Calculated properties

At the PET-OMat-S (machine-learned potential) level, monoclinic SiO2 (C2/c, No. 15) shows a V/N of 15.4 Å3/atom. Experiment gives it a volume of 17.22 Å³/atom (diffraction).